DFT results

1. ordered InAs<sub>0.25</sub>P<sub>0.75</sub> [No. 221], uniaxial [110] strain of +1%: PET-OMat-S (machine-learned potential) frequency of the lowest Γ-point optical mode (negative values denote imaginary frequencies) 26.73 1/cm
2. CoPt<sub>3</sub> [No. 12], +2.4% equibiaxial strain in (001): PBEsol cell volume per atom 14 Å3/atom; vs measured: unstrained CoPt3 (Pm-3m): volume 14.06 Å³/atom (diffraction)